pyrophanite (manganese titanate) (space group R-3) (-1% uniaxial strain along [0001]) was studied in DFT-PBEsol, where its theoretical smallest direct gap equals 1.225 eV.

HgZn3S2Se2 (space group Amm2) (+1% biaxial strain in the (010) plane) was studied in DFT-PBEsol, where its hole mass (harmonic mean over directions) equals 0.188 m_e, its energy relative to the unstrained cell equals 1.232 meV/atom and its mean in-plane stress, positive in tension equals 1.103 GPa.

Co2NiCu (space group R3m) was studied in AM05, where its net magnetic moment equals 0.9 μB per atom.

Within DFT-PBEsol, NbMo2CN2 (space group P3m1) (remark: doubtful: it includes the strain energy of another functional's geometry) is found to have a formation energy of -0.6 eV per atom.

Within CHGNet 0.3.0 (machine-learned potential), a 2D sheet of VTe2 (vanadium ditelluride) (on the lattice of MoTe2) (remark: without LO-TO splitting) is found to have a highest zone-center phonon frequency of 203 cm⁻¹.

Co3Ni2Si10 (space group Immm) (+1% biaxial strain in the (001) plane) was studied in DFT-r2SCAN, where its density of states within about 0.4 eV of the Fermi level equals 0.203 states/eV per atom, its energy relative to the unstrained cell equals 2.587 meV/atom and its mean in-plane stress, positive in tension equals 3.352 GPa.

When GaP (F-43m) is measured, the band gap is 2.26 eV (300 K). Within HSE06@PBE, zinc-blende gallium phosphide (space group F-43m) is found to have a theoretical band gap of 2.3 eV.

Within DFT-PBEsol, Cu2GaAlS4 (space group I-4) is found to have a formation energy of -0.7 eV per atom.